Calculated properties

tetragonal SnGeTe2 (space group P4/nmm) was studied in WC, where its calculated band gap equals 0.00 eV.

Within r2SCAN, GaSb is found to have a calculated band gap of 0.48 eV. In the lab, GaSb (F-43m) shows a band gap of 0.8 eV (80 K, optical absorption edge).

Within PBE, orthorhombic Ga3AlP2As2 (space group Pmm2) (under uniaxial strain of +2% in the [001] direction) is found to have a calculated band gap of 1.00 eV.

Within LDA, In4PAsSb2 (space group I-4) (+1.5% biaxial strain in the (001) plane) is found to have a calculated band gap of 0.00 eV.

rhombohedral GaLaO3 ((0001) plane strained biaxially by -1.2%) was studied in PW91, where its calculated band gap equals 3.44 eV. Measurements on unstrained GaLaO3 (Pnma) find a band gap of 4.4 eV.

Within PBEsol, auricupride (AuCu3) ((001) plane strained biaxially by +0.8%) is found to have a calculated band gap of 0.00 eV. Measurements on unstrained AuCu3 (Pm-3m) find a band gap of 0 eV (a metal, no gap).

monoclinic NbWMoS6 (space group Cm) was studied in LDA, where its calculated band gap equals 0.00 eV.

Within PBE0, trigonal TiO2 (space group P3221) is found to have a calculated band gap of 5.81 eV. As measured, TiO2 (anatase, I41/amd) has a band gap of 3.25 eV.

Within PBE0, tetragonal SnSi3 (space group P-4m2) is found to have a calculated band gap of 1.46 eV.

Within PBEsol, AlBP2 (space group P-3m1) is found to have a calculated band gap of 0.00 eV.

tetragonal LiLaAu4Ge4 (space group P4mm) was studied in r2SCAN, where its calculated band gap equals 0.00 eV.

IrNi3Ge2Si2 (space group Pm) (at 3 GPa) was studied in PBE, where its calculated band gap equals 0.00 eV.

rhombohedral CdMgC2S6 (space group R-3) was studied in HSE06@PBE, where its calculated band gap equals 1.79 eV.

Within rev-vdW-DF2+U, cubic Lu2CoTiO6 (space group Fm-3m) is found to have a calculated band gap of 0.00 eV.

Within LDA, orthorhombic HfNiGe2 (space group Pmc21) ((001) plane strained biaxially by +0.5%) is found to have a calculated band gap of 0.00 eV.

Within GW (G0W0 from PBE), monoclinic Cu2InAlO4 (space group P2/m) is found to have a calculated band gap of 2.08 eV.

Within HSE03, rhombohedral CdCl2 (space group R-3m) (lattice fixed to that of CdBr2) is found to have a calculated band gap of 4.56 eV. In experiments on unstrained CdCl2 (R-3m), the band gap is 6.4 eV (single crystal, near-normal-incidence reflectance).

Within GW (G0W0 from PBE), α-Li2O ((111) plane strained biaxially by +0.8%) is found to have a calculated band gap of 7.23 eV. Measurements on unstrained Li2O (Fm-3m) find an optical gap of 6.6 eV (optical absorption).

Within PBEsol, CdSiN2 (space group P3m1) (on the lattice of ZnSiN2) is found to have a calculated band gap of 0.23 eV.

orthorhombic MoSi (space group Cmmm) (lattice fixed to that of TiSi) was studied in PBEsol, where its calculated band gap equals 0.00 eV.

Within TPSS, L12 Fe3Pt (under uniaxial strain of -1% in the [001] direction) is found to have a calculated band gap of 0.00 eV.

monoclinic Cr3MnSe4 (space group P2/m) was studied in HSE06, where its calculated band gap equals 0.00 eV.

orthorhombic FePtPdNi (space group Pmmm) (-3.6% biaxial strain in (010), no Poisson relaxation) was studied in PBE, where its calculated band gap equals 0.00 eV.

orthorhombic SnGe2SiO8 (space group Imm2) (at 8 GPa) was studied in mBJ, where its calculated band gap equals 4.02 eV.

A sheet of Sb2SeTe2 (-0.5% uniaxial strain along a shortest lattice vector) was studied in PBE+D3(BJ)+SOC, where its calculated band gap equals 0.53 eV.

Within LDA, cubic SnSi3C4 (space group P-43m) (under uniaxial strain of -1% in the [111] direction) is found to have a calculated band gap of 1.66 eV.

Within LAK, Ru2HgSi (space group P4/mmm) is found to have a calculated band gap of 0.00 eV.

tetragonal BaSr2Ti3O9 (space group P4/mmm) (under uniaxial strain of -1.5% in the [110] direction) was studied in PBEsol, where its calculated band gap equals 1.75 eV.

monoclinic Sc4AlInN6 (space group C2/m) was studied in optB86b-vdW, where its calculated band gap equals 0.93 eV.

In6Ga2Se5S3 (space group Pm) (-2.4% biaxial strain in the (001) plane) was studied in PBEsol+D3(BJ), where its calculated band gap equals 0.92 eV.

Within r2SCAN, Co2Ni2GeSi3 (space group Pm) (+2.4% biaxial strain in the (001) plane, other dimensions held) is found to have a calculated band gap of 0.00 eV.

In4As3Sb (space group Pmm2) was studied in r2SCANh (remark: doubtful: the step to a band edge, which was taken from another method's bands, may not hold here), where its calculated band gap equals 0.00 eV.